PBE predicts that ScInN2 in R-3m (remark: without LO-TO splitting) has a highest zone-center phonon of 563 cm-1. PBEsol predicts that orthorhombic MoPt2 in Immm, orthorhombic has a density of states within about 0.2 eV of the Fermi level of 0.595 states/eV per atom, a mean Fermi velocity of 5.475 10⁵ m/s, a shear modulus (Hill average) of 156.4 GPa, a Young's modulus (Hill average) of 401.2 GPa, a Poisson's ratio (Hill average) of 0.283 and a longitudinal speed of sound in a polycrystal of 5.340 km/s. PBEsol predicts that CsCl-type MgY (+1.6% axial strain in the [110] direction) has a density of 3.516 g/cm³, a mean distance to the nearest neighbour of 3.251 Å, a shortest distance from Mg to its first shell of neighbours of 3.251 Å, a longest distance from Mg to its first shell of neighbours of 3.275 Å and a mean transverse strain of -0.416 %. r²SCAN predicts that rhombohedral ZrSiC2 in R3m, rhombohedral has an electron effective mass of 0.52 m_e. When HfN (Fm-3m) is measured, the resistivity is 33 μΩ cm (295 K, handbook value). r²SCAN predicts that rock salt hafnium mononitride has a resistivity at 300 K of 15.8 μΩ cm. r²SCAN gives trigonal CaZn2Sb2 in P-3m1, trigonal (+2% biaxial strain in (0001), no Poisson relaxation) a mean distance to the nearest neighbour of 2.835 Å, a shortest distance from Zn to its first shell of neighbours of 2.729 Å and a longest distance from Zn to its first shell of neighbours of 2.794 Å. Experimentally, CdS (greenockite, P63mc) has a formation enthalpy of -149.6 kJ/mol (298.15 K). PBEsol gives rock salt cadmium(II) sulfide a formation energy of -0.56 eV/atom. PBEsol gives cubic MgLi2In in Fm-3m, cubic (lattice fixed to that of MgAg2In) a calculated band gap of 0.00 eV. PBE+D4 predicts that rhombohedral CdCl2 (cadmium(II) chloride) in R-3m, rhombohedral (+2.4% axial strain in the [11-20] direction) (remark: without LO-TO splitting) has a highest zone-center phonon of 219 cm-1. Measurements on unstrained CdTe (F-43m) find a band gap of 1.45 eV (bulk). LDA predicts that CdTe (cadmium(II) telluride) (+1.5% biaxial strain in (001), no Poisson relaxation) has a calculated smallest direct gap of 0.523 eV. As measured, unstrained Ga0.5In0.5P (alloy, F-43m) has a band gap of 1.85 eV (direct). HSE06@PBE predicts that CuAu-ordered InGaP2 in P-4m2 (+1% biaxial strain in the (001) plane) has a calculated smallest direct gap of 1.690 eV. PET-OMAD-S (machine-learned potential) gives rock salt strontium monotelluride (remark: without LO-TO splitting) a highest zone-center phonon of 119 cm-1. PET-OMAD-S (machine-learned potential) gives ZrHf3N4 in Pm-3m a volume of 11.5 Å³/atom. PBEsol predicts that hexagonal RuAu in P-6m2, hexagonal has an elastic constant C13 of 180.0 GPa, an elastic constant C33 of 339.6 GPa, an elastic constant C44 of 55.00 GPa, a Drude plasma energy (mean over directions) of 6.482 eV, a Drude plasma energy (in the basal plane) of 6.305 eV and a Drude plasma energy (along c) of 6.821 eV. LDA predicts that tetragonal Pb2SnS2Se in I4/mmm, tetragonal (+0.75% (001) biaxial strain) has a volume of 25.1 Å³/atom. When CdSe (hexagonal, P63mc) at ambient pressure is measured, the band gap is 1.74 eV. AM05 predicts that wurtzite cadmium(II) selenide (under 1.5 GPa) has a calculated smallest direct gap of 0.624 eV. r²SCAN predicts that CsCl-type VMn has a calculated band gap of 0.00 eV. LDA predicts that rhombohedral BeZnSeTe in R3m, rhombohedral (-3% (0001) biaxial strain) has a volume of 20.5 Å³/atom. SevenNet-l3i5 (machine-learned potential) predicts that trigonal TaAl in P-3m1, trigonal (remark: without LO-TO splitting) has a highest zone-center phonon of 394 cm-1. PET-MAD-S 1.6 (machine-learned potential) gives CaAl2Si2-type BaMg2As2 in P-3m1 a mean lattice thermal conductivity at 300 K of 5.429 W/(m K), a lattice thermal conductivity across the c axis at 300 K of 5.753 W/(m K), a lattice thermal conductivity along the c axis at 300 K of 4.781 W/(m K) and a mean lattice thermal conductivity at 300 K with a single isotope of each element of 5.490 W/(m K). Experiment gives InP (F-43m) a volume of 25.03 Å³/atom (diffraction). PBEsol predicts that InP (indium(III) phosphide) has a volume of 25.4 Å³/atom. r²SCAN predicts that cubic ScPt2Sn in Fm-3m, cubic has a density of states within about 0.2 eV of the Fermi level of 0.485 states/eV per atom and a mean Fermi velocity of 6.968 10⁵ m/s. As measured, NaInO2 (rhombohedral delafossite, R-3m) has a band gap of 3.9 eV (powder, diffuse reflectance spectroscopy). PBE+SOC predicts that rhombohedral NaInO2 (sodium indate) in R-3m, rhombohedral has a calculated smallest direct gap of 0.962 eV. LAK predicts that trigonal AlB2N2P in P3m1, trigonal (-0.75% (0001) biaxial strain) has an energy relative to the unstrained cell of 1.931 meV/atom and a mean in-plane stress, positive in tension of -3.751 GPa.